Computed values

Within TPSSh, Mg3CdZn2Se6 (P3m1) is found to have a computed smallest direct gap of 2.067 eV.
potassium tantalate (Pm-3m) was studied in HSEsol, where its computed smallest direct gap equals 4.193 eV. Experiment gives it a smallest direct gap of 4.35 eV (single crystal, spectroscopic ellipsometry).
mercury gallium selenide (P-42m) was studied in B1WC, where its computed smallest direct gap equals 1.735 eV. In the lab, HgGa2Se4 (thiogallate, I-4) shows a smallest direct gap of 1.95 eV (300 K, optical).
Within r²SCAN, AuGaSe2O8 (C2/m) is found to have a computed smallest direct gap of 1.832 eV.